BGa2In3Sb6 (P3m1, #156) was studied in r²SCAN, where its lattice parameter a equals 4.395 Å, its unit-cell parameter c equals 21.72 Å, its volumetric mass density equals 5.600 g/cm^3, its ⟨dNN⟩ equals 2.626 Å, its distance from indium to the closest atom in its first coordination shell equals 2.764 Å and its distance from indium to the furthest atom in its first coordination sphere equals 2.824 Å.
Li2PtSr (Cmcm, #63) was studied in r²SCAN, where its volumetric mass density equals 5.433 g/cm^3, its ⟨dNN⟩ equals 2.754 Å, its lattice parameter a equals 4.227 Å, its cell parameter along the b axis equals 10.78 Å, its unit-cell parameter c equals 7.958 Å and its avg. NN distance at the Li site (6 neighbors) equals 2.753 Å.
OPb2S (Pmma, #51) was studied in N12, where its V/N equals 21.3 Å³/atom.
RhRu7 (P-6m2, #187) was studied in WC, where its theoretical energy gap equals 0.00 eV.
Within DFT-LDA, MnIr3Al2 (P-3m1) (spins 90° spiral) (remark: doubtful) is found to have an energy difference ΔE with respect to the FM-initialised solution of 51.81 meV per Mn atom.
Within DFT-LDA, PbTe2Zn (R3m, #160) (+1% biaxial strain in the (0001) plane) is found to have a theoretical energy gap of 0.58 eV.
manganese silicon nitride (P63/mmc, #194) was studied in MS2 (remark: not the ground state), where its theoretical energy gap equals 0.00 eV. Experimentally, MnSiN2 (Pna21) has a band gap of 3.5 eV (powder, diffuse reflectance).
Within GGA-PBEsol, B3Ca2N6NaSr2 (Fmmm, #69) is found to have a harmonic average of the effective mass of holes over crystal directions of 0.762 m₀, a modulus of rigidity (Hill average) of 45.15 GPa, an isotropic Young's modulus in the Voigt–Reuss–Hill (VRH) scheme of 114.8 GPa, an isotropic Poisson ratio (VRH) of 0.271 and a vL (polycrystal) of 6.560 km s⁻¹.
hafnium monosilicide (Fm-3m, #225) was studied in MS-PBEl, where its DOS near EF (about ±0.2 eV) equals 0.274 states/eV per atom, its average band velocity magnitude at EF equals 4.469 10⁵ m/s and its ΔE relative to Pnma equals 295.1 meV per atom.
Within MACE-MPA-0 (machine-learned potential), Ni7Ta (P-6m2, #187) is found to have an elastic stiffness constant C44 of 64.17 GPa, an isotropic Poisson ratio (VRH) of 0.338, a vL (polycrystal) of 5.371 km s⁻¹, a polycrystalline transverse sound velocity of 2.657 km s⁻¹ and a Debye characteristic temperature from elastic data of 391.3 K.
Br4NaOOs (C2/m, #12) was studied in r2SCAN+D3(BJ) (remark: doubtful: the average over energy may be far from the value at the Fermi level itself, and can even change the other way), where its DOS near EF (about ±0.2 eV) equals 0.833 states/eV per atom.
Within r²SCAN, TiRh (P4/mmm) (+1% biaxial strain in the (001) plane) is found to have a DOS near EF (about ±0.2 eV) of 1.211 states/eV per atom, an average band velocity magnitude at EF of 3.601 10⁵ m/s and an average of the two in-plane principal stresses (tension taken as positive) of 1.743 GPa.
Cd4HgO5 (C2/m, #12) (+1.2% biaxial strain in the (001) plane) was studied in AM05 (remark: doubtful: the average over energy may be far from the value at the Fermi level itself, and can even change the other way), where its DOS near EF (about ±0.2 eV) equals 0.259 states/eV per atom.
AgAuIr4Y6 (I4/mmm, #139) (on the lattice of Y6Cu4AgAu) was studied in MACE-MPA-0 (machine-learned potential), where its elastic stiffness constant C44 equals 38.73 GPa, its isotropic Poisson ratio (VRH) equals 0.324, its vL (polycrystal) equals 3.670 km s⁻¹, its polycrystalline transverse sound velocity equals 1.872 km s⁻¹ and its Debye characteristic temperature from elastic data equals 222.2 K.
F4INO (I4cm, #108) (at 1 GPa) was studied in HSE06+D3, where its theoretical Eg^dir equals 2.070 eV.
FeMnMoZn (F-43m, #216) was studied in PBEsol+SOC, where its magnetization M equals 0.22 μB per atom.
Ag4C4N4STe3 (Pm, #6) was studied in evGW0@r2SCAN, where its theoretical energy gap equals 3.11 eV.
Al4CN2Se (I-42m, #121) was studied in PBEsol+D3(BJ), where its V/N equals 12.9 Å³/atom.
CoPtGa8 (Cmmm) was studied in PET-OMat-S (machine-learned potential) (remark: without LO-TO splitting), where its maximum zone-center phonon frequency (no LO-TO splitting) equals 239 cm-1.
MgTe2Zn (P3m1, #156) was studied in HSE, where its volumetric mass density equals 4.579 g/cm^3, its ⟨dNN⟩ equals 2.706 Å, its lattice parameter a equals 4.438 Å, its unit-cell parameter c equals 14.66 Å and its avg. NN distance at the Mg site (4 neighbors) equals 2.766 Å.
Within r2SCAN+rVV10, Co2Ta3V (Fmm2, #42) is found to have a DOS near EF (about ±0.2 eV) of 0.877 states/eV per atom.
1T-platinum disulfide (P-3m1, #164) was studied in rev-vdW-DF2, where its modulus of rigidity (Hill average) equals 39.59 GPa, its isotropic Young's modulus in the Voigt–Reuss–Hill (VRH) scheme equals 94.80 GPa, its elastic stiffness constant C11 equals 209.8 GPa, its elastic stiffness constant C12 equals 62.65 GPa and its elastic stiffness constant C13 equals 29.37 GPa.
GeMnRu (P63/mmc, #194) was studied in HISS, where its magnetization M equals 1.21 μB per atom.
As2BeGeNa2 (P3m1, #156) was studied in PET-OMAD-S (machine-learned potential), where its elastic stiffness constant C44 equals 1.61 GPa and its isotropic Poisson ratio (VRH) equals 0.350.
MgGa2Se3Te (P1) (P1 order with 42% unlike pairs) was studied in r²SCAN, where its formation energy from the elements equals -0.84 eV per atom.
Within MS-B86bl, Pd2B (I4/mcm) is found to have a V/N of 11.6 Å³/atom. When Pd2B (Pnnm) is measured, the volume is 12.47 Å³/atom (diffraction).
Within r²SCAN, CaHfN2 (R-3m, #166) (P2/m order) is found to have a configurational energy (R-3m ordering taken as zero) of -0.001 meV per atom.
Within GGA-PBEsol, Co5CuP (P4/mmm) is found to have a formation energy from the elements of -0.06 eV per atom.
Within r²SCAN, Be2HgTe3 (Imm2, #44) is found to have a V/N of 26.3 Å³/atom.
Within rSCAN, As2Ga5P3 (C2, #5) (-2% biaxial strain in the (010) plane) (remark: doubtful) is found to have an electron effective mass m* of 0.30 m₀.
Within vdW-DF-cx, C6H6Cl6FeO9Ru2 (P-1) is found to have a magnetization M of 0.13 μB per atom.
Within r²SCAN, NbO10V3 (P1, #1) (at 6 GPa) is found to have a distance from vanadium to the furthest atom in its first coordination sphere of 2.064 Å and a volume change of -6.476 %.